formula, symmetry, case, method, remark, result, measured
Cs2SnH6, P-3m1, -, DFT (LDA), -, mean electron effective mass 0.35 electron masses, -
Ca2Mg2AsS2Cl, Imm2, -, WC, -, formation energy -1.7 eV per atom, -
Ca3PN3, P4/mmm, on the lattice of Ca3BN3, DFT (r2SCAN), -, lowest optical phonon at the zone centre (negative if imaginary) -546.5 cm⁻¹, -
ZnSiO3, Ibam, -, hybrid DFT (HSE06), -, theoretical band gap 5.4 eV, -
B6P2AsSb3, P3m1, -, DFT (LDA), -, volume 15 Å³ per atom, -
BaMg2Cu2, I4/mmm, -, hybrid DFT (HSE06), -, volume 25 Å³ per atom, -
Sn2PtS3Se3, P3m1, +2.4% uniaxial strain along [0001], r2SCAN+rVV10, -, "energy relative to the unstrained cell 0.917 meV/atom; uniaxial stress, positive in tension 0.510 GPa", -
Sc2NiAs, Amm2, -2% biaxial strain in the (001) plane, SCAN+rVV10, -, "density of states within about 0.2 eV of the Fermi level 0.519 states/eV per atom; mean Fermi velocity 3.170 10⁵ m/s; energy relative to the unstrained cell 11.99 meV/atom; mean in-plane stress, positive in tension -4.772 GPa", -
TaVMoRu, F-43m, -, hybrid DFT (HSE06), -, volume 15 Å³ per atom, -
Bi2Te5, C2/m, -, MACE-MPA-0+D3(BJ) (machine-learned potential), doubtful: it relaxed to a cell whose proportions differ from the given one's by over 8%, formation energy -0.1 eV per atom, -
HfAuCoZn, F-43m, -, DFT-PBEsol, not the ground state, lowest optical phonon at the zone centre (negative if imaginary) 111.7 cm⁻¹, -
rutile GeO2, -, +2.25% shear strain between [001] and [110], B3LYP, without LO-TO splitting, highest zone-center phonon frequency 836 cm⁻¹, "unstrained GeO2 (rutile, P42/mnm): highest zone-centre phonon = 870 cm⁻¹ (single crystal, nonpolarized backscattering Raman)"
CsAuC2, P4/mmm, -, PET-OMat-S (machine-learned potential), -, formation energy 0.1 eV per atom, -
CaZrIr2, P4/mmm, -1.5% biaxial strain in the (001) plane, MACE-MPA-0 (machine-learned potential), -, lowest optical phonon at the zone centre (negative if imaginary) 77.01 cm⁻¹, -
ZrMo2C, P6_3/mmc, -, hybrid DFT (HSE06), -, lowest optical phonon at the zone centre (negative if imaginary) -41.96 cm⁻¹, -
Ti3Ir2NiSi3, P-62m, -, DFT-PBEsol, -, bulk modulus 212 GPa, -
YBiO4, C2/c, -, DFT (r2SCAN), doubtful: two programs disagree under PBEsol, hole mass (harmonic mean over directions) 3.307 m_e, -
Ca4SeTe3, Cmmm, -1.5% uniaxial strain along [010], DFT-PBEsol, without LO-TO splitting, highest zone-center phonon frequency 244 cm⁻¹, -
Pt3Cu, I4/mmm, on the lattice of Co3Cu, hybrid DFT (HSE06), without LO-TO splitting, highest zone-center phonon frequency 302 cm⁻¹, -
Ga2Al2As3Sb, Fmm2, -, DFT-PBEsol, -, lowest optical phonon at the zone centre (negative if imaginary) 72.08 cm⁻¹, -
In3As2S, P-3m1, -, SevenNet-l3i5 (machine-learned potential), without LO-TO splitting, highest zone-center phonon frequency 156 cm⁻¹, -
V3Mo5, P4/mmm, -, DFT (r2SCAN), -, resistivity at 300 K 6 μΩ cm, -
MgAuCu2, I-4m2, -, LDA+SOC, doubtful: it includes the strain energy of another functional's geometry, formation energy -0.2 eV per atom, -
In2Al2N3As, Pm, -3% biaxial strain in the (001) plane, DFT-PBEsol, -, theoretical band gap 0.0 eV, -
Pt2PdAu3, P-3m1, -, DFT-PBEsol, -, bulk modulus 216 GPa, -
Ta5Pt, C2/m, -0.75% biaxial strain in the (100) plane, EAM (force field), -, "energy relative to the unstrained cell 1.187 meV/atom; mean in-plane stress, positive in tension -1.414 GPa", -
monoclinic NiP2, C2/c, +3% biaxial strain in the (010) plane, hybrid DFT (HSE06), "doubtful: the k-points may have missed a band edge, or a crossing of bands", theoretical band gap 1.1 eV, unstrained NiP2 (C2/c): optical gap = 0.73 eV (298 K)
Cu2RhAl3, Cmmm, -, hybrid DFT (HSE06), -, density of states within about 0.2 eV of the Fermi level 0.162 states/eV per atom, -
FrTl2NbSe2S2, Fmm2, -, DFT (r2SCAN), -, volume 34 Å³ per atom, -
Sn3Ge5, Cm, +3% biaxial strain in the (001) plane, hybrid DFT (HSE06), -, "energy relative to the unstrained cell 17.01 meV/atom; mean in-plane stress, positive in tension 3.200 GPa", -
Rb4Li4TeSe3, I4mm, -, DFT (r2SCAN), -, highest zone-centre vibration of the computed cell 361.8 cm⁻¹; energy of mixing from RbLiTe and RbLiSe in the P4/nmm structure 10.91 meV/atom, -
YTiAu2Ge2, P3m1, on the lattice of YScAu2Ge2, DFT-PBEsol, -, density of states within about 0.2 eV of the Fermi level 0.574 states/eV per atom; spin polarisation near the Fermi level 51.39 %; largest spin moment on one atom 0.819 μB, -